Calculated properties

PBEsol gives Ta3Cu2 (P-3m1) (remark: without LO-TO splitting) a highest optical phonon frequency at Γ of 219 cm-1.
rev-vdW-DF2 gives ScPtAg (I4mm) an average volume per atom of 17.8 A^3/atom.
HSE06 gives Nb4Mo3Ir (Pmmm) (remark: without LO-TO splitting) a highest optical phonon frequency at Γ of 263 cm-1.
r2SCAN predicts that La2S3 (C2/m) has a minimum optical phonon frequency ω_min at the Γ point (imaginary modes negative) of 44.81 cm-1.
HSE06 gives Ag2BaGeSSe3 (P1) (uniaxially strained by -2% along [100]) a longest S bond length in the first coordination shell of 2.764 Å and an average transverse strain of 0.615 %.
r2SCAN predicts that Ga2MgTe2Se2 (C2) has a static dielectric constant ε_0 of 9.6.
PET-MAD-S 1.6 (machine-learned potential) gives Ti2Rh2Co3Ni (Fmmm) (+1.2% uniaxial strain along [001]) (remark: without LO-TO splitting) a highest optical phonon frequency at Γ of 292 cm-1.
GFN1-xTB (tight binding) predicts that AlGa5In2As8 (P3m1) has an average volume per atom of 24.2 A^3/atom.
PET-OMat-S (machine-learned potential) predicts that Ni2RuMo (I4/mmm) (remark: without LO-TO splitting) has a highest optical phonon frequency at Γ of 226 cm-1.
r2SCAN predicts that Al4YSr (F-43m) (biaxially strained by -0.5% in the (110) plane) has a minimum optical phonon frequency ω_min at the Γ point (imaginary modes negative) of 142.0 cm-1.
HSE06 predicts that MgBaAsF (P4/nmm) has an average volume per atom of 23.3 A^3/atom.
PBEsol gives ZnCa4Ba (P4/mmm) a density of states within about 0.4 eV of the Fermi energy of 1.169 states/eV per atom.
PBEsol predicts that InTiHfN (P-3m1) has an average volume per atom of 15.3 A^3/atom.
HSEsol gives HgSn2Pb3Te6 (C2/m) an average volume per atom of 31.4 A^3/atom.
PBEsol predicts that NaInSe2 (P-3m1) has a theoretical direct band gap of 1.139 eV.
r2SCAN gives GaCd2LiO4 (I-42m) an electron effective mass m* of 0.25 m_e.
PBEsol predicts that CuAg2Al3S6 (C2) has an incompressibility of 80 GPa.
r²SCAN+D3(BJ) predicts that HfAg2Br2Cl4 (C2/m) has a formation energy per atom of -1.41 eV atom⁻¹.
PBEsol predicts that Al2BeSiP4 (I-42m) has a directional harmonic mean hole mass ⟨1/m_h*⟩⁻¹ of 0.333 m_e, a shear modulus (VRH average) of 54.75 GPa, a VRH Young's modulus of 136.8 GPa, a C11 of 139.3 GPa and a C12 of 63.88 GPa.
PBEsol predicts that HfNbB2 (Amm2) (at the lattice parameters of NbWB2) has a λ of 0.274 and an electronic mean free path at T = 300 K of 12.32 nm.
HSE06 gives NaSrTeI (R3m) a theoretical energy gap of 3.38 eV.
PBEsol predicts that NaIrTe2 (P-3m1) has a minimum optical phonon frequency ω_min at the Γ point (imaginary modes negative) of 110.5 cm-1.
Measurements on GaNi2V (Fm-3m) find a volume of 12.23 Å³/atom (diffraction). r²SCAN+rVV10 predicts that Heusler GaNi2V has an average volume per atom of 11.7 A^3/atom.
revTPSS predicts that Na2MgHgF6 (R3) (+1% uniaxial strain along [1-100], other dimensions held) has a theoretical direct band gap of 3.240 eV.